Calculated properties

formula	symmetry	case	functional	remark	computed direct gap E_g^dir [eV]	expt.
BaLa2In2S7	No. 55	-	LAK	-	2.14	-
CuFeS2	I-42d	on the r2SCAN structure	mBJ	-	0.82	CuFeS2 (I-42d): smallest direct gap 0.76 eV (film, spectroscopic ellipsometry)
Cs3Cu2I5	No. 62	on the r2SCAN+rVV10 structure	PBE0	-	4.56	band gap 3.8 eV (single crystal)
C-type Sc2O3	-	on the r2SCAN structure	LC-ωPBE	-	11.25	band gap 5.7 eV
NdScO3	Pnma	-	r2SCAN meta-GGA	4f levels left out	4.92	NdScO3 (Pnma): optical gap 5.52 eV (extrapolated as a direct edge, at an unstated temperature, by spectroscopic ellipsometry, on a film)
KY(TeO3)2	No. 62	on the r2SCAN structure	LC-ωPBE	-	9.33	-
EuO	Fm-3m	-	PBE0	-	1.00	optical gap 1.12 eV (fcc, 4f to 5d t2g gap)
KIn(TeO3)2	Pnma	-	HSEsol	-	4.01	-
wolframite-type MnMoO4	No. 13	-	r2SCANh	-	2.34	-
Na3Sn2ClF6	No. 167	-	DFT-LDA	-	3.18	-
Gd2O3	Ia-3	-	PBE0	-	5.90	Gd2O3 (C2/m): optical gap 5.1 eV (roughly, at an unstated temperature, by electron energy-loss spectroscopy, on a thinned polycrystal)
Tl6SeI4	P4/mnc	on the r2SCAN+rVV10 structure	r2SCAN0	-	2.75	band gap 1.86 eV (tetragonal, direct)
InAlP2	No. 122	on the r2SCAN structure	r2SCAN0	-	3.17	Al0.5In0.5P (alloy, F-43m): smallest direct gap 2.69 eV (film, 5 K)
cubic elpasolite Cs2KMnF6	-	-	vdW-DF3-opt2	-	0.39	-
Bi2I4O13	No. 19	on the r2SCAN structure	HISS	-	5.08	-
K2ReH9	No. 189	on the r2SCAN structure	DD-r2SCANH with spin-orbit coupling	-	8.22	-
clinopyroxene CaFeSi2O6	-	-	HSE06+D3	-	3.73	-
In4(P2S6)3	No. 14	on the r2SCAN+rVV10 structure	HLE17	-	1.99	-
calcite CaCO3	No. 167	-	revPBE	-	5.16	-
phenakite-type Li2BeF4	-	-	LAK	-	8.19	-
orthorhombic LaGaO3	No. 62	-	r2SCAN0	-	6.91	band gap 4.4 eV (orthorhombic perovskite)
ZrNiSn half-Heusler	-	-	DFT-LDA	-	0.86	smallest direct gap 1.0 eV (half-Heusler, single crystal, optical reflectivity with Kramers-Kronig analysis)
β-MnS	-	-	HSE06 hybrid DFT	-	3.51	-
Pb3BiV3O12	No. 9	-	HSE06 hybrid DFT	-	3.98	-